Computed values

CuGa3Nd (I4mm)
functional: LDA+U
net magnetization: 0.6 μB/atom

As2MnNiSr (I-4m2)
functional: r2SCAN
elastic stiffness constant C13: 45.89 GPa
elastic stiffness constant C33: 70.50 GPa
elastic stiffness constant C44: 25.55 GPa
maximum local spin moment: 3.640 μ_B
VRH Poisson's ratio: 0.302
isotropic aggregate VP: 4.055 km/s

GeO4Zr (P4/nbm), +2% (001) biaxial strain
functional: HSE06
remark: doubtful
mh* (harmonic average over directions): 1.020 m0

Nb2ScTa6 (P-3m1), +2% strain along the [11-20] axis, no transverse cell relaxation
functional: r2SCAN
electronic density of states near the Fermi level (within about 0.2 eV): 1.134 states/eV per atom
E(ε) − E(0): 4.976 meV atom⁻¹
uniaxial stress (tension positive): 4.562 GPa

In2Ga4TeS3Se2 (Cm), +4.5% shear strain between [010] and [001]
functional: r2SCAN+D3(BJ)
E(ε) − E(0): 1.648 meV atom⁻¹
shearing stress (τ): 0.469 GPa

MoS2Se2Ta, two-dimensional (2D) nanosheet
functional: BEEF-vdW
remark: doubtful
work function Φ: 6.1 eV

Xe (Fm-3m), at 8 gigapascals
functional: r2SCAN+D3(BJ)
mh* (harmonic average over directions): 0.679 m0

In3Ga3NP4As (P1), -1.5% biaxial strain in the (010) plane
functional: HSE06
volume: 21 Å3/atom

As2Bi6SbSn3 (C2/m)
functional: PBEsol
volume: 29 Å3/atom

HfN2Ti (R-3m)
functional: PET-OMat-S (machine-learned potential)
volume: 11 Å3/atom

In2MoNi12V (I4/mmm)
functional: PET-OMat-S (machine-learned potential)
bulk modulus: 180 GPa

Sb3Sn (R-3m), uniaxial strain ∥ [11-20]: -2%
functional: LDA
electronic density of states near the Fermi level (within about 0.2 eV): 0.317 states/eV per atom

AlInSe2Te (Cm), at the lattice parameters of InAlTeS2
functional: HSE06+D3(BJ)
theoretical electronic band gap: 1.2 eV

Co2Ni2PdSi10 (R3m), at 3 gigapascals
functional: r2SCAN
volume: 13 Å3/atom

Si4CSn3 (Pmm2)
functional: PET-MAD-S 1.6 (machine-learned potential)
formation energy per atom: 0.4 eV per atom

AgCoCuTi (Pmmm)
functional: mBEEF
remark: doubtful: it includes the strain energy of another functional's geometry
formation energy per atom: 0.1 eV per atom

Pb4GeS5 (I4)
functional: r2SCAN
formation energy per atom: -0.6 eV per atom

K4NaLiB2P4 (Cm), at 3 GPa
functional: HLE17
mh* (harmonic average over directions): 1.426 m0
median of the energy distribution of optical transitions: 4.901 eV

Pd3Fe (P63/mmc)
functional: EAM (force field)
bulk modulus: 191 GPa
experiment: Pd3Fe (atomically ordered cubic (Cu3Au type), Pm-3m): bulk modulus = 183 GPa (high-pressure powder neutron diffraction)

KAlSnPbO6 (R3)
functional: r2SCAN
theoretical electronic band gap: 0.6 eV

Ba2MnZn2As2O2 (I4/mmm), spins alternating (110) planes
functional: HSE06
net magnetization: 0.0 μB/atom

As3Ge2Li (Imm2)
functional: PET-OMat-S (machine-learned potential)
remark: without LO-TO splitting
highest phonon wavenumber at q = 0 (without LO–TO splitting): 391 cm⁻¹

GeMgPb2Te4 (Cmmm), at 4 gigapascals
functional: PBEsol
volume: 28 Å3/atom

GeO4Ti (I-4m2)
functional: HSE06
bulk modulus: 211 GPa

P4Se3TeY8 (Imm2)
functional: SG4
electronic density of states near the Fermi level (within about 0.4 eV): 0.355 states/eV per atom

Mg4Mo3N8W (Imm2), -3% (001) biaxial strain
functional: MACE-MPA-0 (machine-learned potential)
volume: 10 Å3/atom

Bi3KZn4 (P4/mmm)
functional: WC
electronic density of states near the Fermi level (within about 0.2 eV): 0.162 states/eV per atom

CeMg2Si2-type As2BaPd2, at 3 gigapascals
functional: LAK
theoretical electronic band gap: 0.0 eV
experiment: As2BaPd2 (P4/mmm) at ambient pressure: band gap = 0 eV (a metal, no gap)

LaMnNP (P4/nmm), spins alternating (001) planes
functional: PBEsol
electronic density of states near the Fermi level (within about 0.4 eV): 0.466 states/eV per atom
maximum local spin moment: 1.381 μ_B
total energy relative to the ferromagnetically initialized calculation: 2.87 meV per Mn atom

Mg2CuGaSe4 (I-4)
functional: HSE06
theoretical minimum direct energy gap: 2.243 eV
median of the energy distribution of optical transitions: 6.779 eV

Ce2N2Cl5 (Cmmm)
functional: PBEsol
formation energy per atom: -1.0 eV per atom

InGa3N2As2 (Cmm2)
functional: PET-OMAD-S (machine-learned potential)
Hill-averaged shear modulus GH: 41.95 GPa
VRH-averaged elastic modulus E: 109.8 GPa
VRH Poisson's ratio: 0.309
empirical Vickers hardness estimate: 6.334 GPa
isotropic aggregate VP: 5.054 km/s
polycrystalline shear wave velocity: 2.658 km/s